Calculated properties

CsCl-type AgCd by PBE -> volume 19 Å³/atom; vs lab value: volume = 18.46 Å³/atom (diffraction)
Ruddlesden-Popper Sr2TiO4 (I4/mmm), ε_[001] = -1.5%, uniaxial by PBEsol -> volume 13 Å³/atom; vs lab value: unstrained Sr2TiO4 (I4/mmm): volume = 13.58 Å³/atom (diffraction)